| Formula | Space group | Case | experiment | Functional | Remark | Result |
|---|---|---|---|---|---|---|
| Co2Ni3 | C2/m | - | - | WC | - | electronic DOS in a window of about ±0.4 eV centered on the Fermi energy 1.187 states/eV per atom; electron spin polarization in an energy window around EF -68.70 %; highest spin magnetic moment among all atomic sites 1.700 Bohr magnetons |
| SrMoNiP2 | I-4m2 | (100) face, d_slab = 7.8 Å | - | HISS | doubtful: it includes the strain energy of another functional's geometry | surface energy γ 1.40 J/m2 |
| Ca2H3Br | P-3m1 | - | - | GW (G₀W₀@r2SCAN) | - | computed energy gap 3.79 eV |
| BaPtBiO6 | P312 | F-on-O substitution (F_O), on 1 of 18 sublattice sites | - | HSE | doubtful: the cells may differ in a second way, such as a distortion that only some of them made, so their differences needn't come from the stated change | electronic DOS in a window of about ±0.4 eV centered on the Fermi energy 0.344 states/eV per atom |
| V2MoAu | P4/mmm | (110) face, d_slab = 4.4 Å | - | vdW-DF3-opt1 | doubtful: it includes the strain energy of another functional's geometry | surface energy γ 2.18 J/m2 |
| Rh8Cu | I4/mmm | (110) face, d_slab = 5.6 Å | - | HSE | - | electronic DOS in a window of about ±0.2 eV centered on the Fermi energy 0.696 states/eV per atom |
| Mg2PbF6 | P-31m | - | - | GGA-PBEsol | - | static dielectric constant 8.9 |
| Au4CuGa | Cmmm | (100) surface, 8.3 Å film | - | r²SCAN | - | surface energy γ 0.98 J/m2 |
| Sr2IrCdIn | Cm | - | - | MACE-MPA-0 (machine-learned potential) | - | formation energy per atom -0.33 eV/atom |
| AgSCO3F3 | R-3 | nanosheet, N = 2 layers | - | r2SCAN+D3(BJ) | - | electron effective mass m* 0.83 m₀ |
| FrAsSe3 | P21 | (100) surface, 14.8 Å film | - | HSE | - | computed energy gap 1.44 eV |
| Mg2Zn3SSe4 | Cm | - | - | LDA | doubtful: it includes the strain energy of another functional's geometry | formation energy per atom -0.92 eV/atom |
| layered perovskite Rb2NiF4 | - | Cu-on-Ni substitution (Cu_Ni), on 1 of 4 sublattice sites | - | GGA-PBEsol | - | total spin magnetic moment of the cell 1 Bohr magnetons; highest spin magnetic moment among all atomic sites 1.557 Bohr magnetons |
| Ta2WN3 | P-6m2 | (11-20) face, d_slab = 7.3 Å | - | PET-OMat-S (machine-learned potential) | - | surface energy γ 2.23 J/m2 |
| HfTi3Ga2 | Pmc21 | (110) face, d_slab = 9.5 Å | - | GGA-PBEsol | - | electronic DOS in a window of about ±0.2 eV centered on the Fermi energy 1.225 states/eV per atom |
| NiV2Se6 | C2/m | nanosheet, 1-layer | - | HSE06+D3(BJ) | - | electron work function 5.28 eV |
| La8Al2Ge | C2/m | - | - | r2SCAN+SOC | doubtful: it includes the strain energy of another functional's geometry | formation energy per atom -0.34 eV/atom |
| Ta13Nb3 | Amm2 | neutral Ta vacancy (V_Ta) (site 5 of 7), 32-atom cell, Nb-rich growth conditions | - | r²SCAN | - | defect formation energy 2.93 eV |
| LiAlS2 | I-42d | - | - | PET-MAD-S 1.6 (machine-learned potential) | - | elastic modulus C44 35.75 GPa; isotropic Poisson ratio (VRH) 0.288; longitudinal wave speed cL in a polycrystal 6.190 km/s; transverse acoustic velocity vT in polycrystalline form 3.378 km/s; Debye characteristic temperature from elastic data 414.1 K |
| CaMgTi4O8 | Amm2 | - | - | r²SCAN | - | atomic volume 10.2 Å3/atom |
| TaCo2Al | Fm-3m | Ga substituting for Co, 1 in 16 | - | GGA-PBEsol | - | electronic DOS in a window of about ±0.4 eV centered on the Fermi energy 0.575 states/eV per atom; electron spin polarization in an energy window around EF -21.13 %; total spin magnetic moment of the cell 14.76 Bohr magnetons; highest spin magnetic moment among all atomic sites 1.042 Bohr magnetons |
| Be2GeSiAs3P | P1 | - | - | HSE | - | computed energy gap 1.32 eV |
| Pb2SeTe | Pmn21 | (100) face, d_slab = 9.1 Å | bulk PbSe0.5Te0.5 (alloy, Fm-3m): band gap 0.3 eV (300 K, optical gap) | GW (G₀W₀@r2SCAN) | - | computed energy gap 1.63 eV |
| Mo5Sb4 | I4/m | Si-on-Sb substitution (Si_Sb), on 1 of 12 sublattice sites | - | HSE | doubtful: it includes the strain energy of another functional's geometry | substitution energy E_sub -0.54 eV |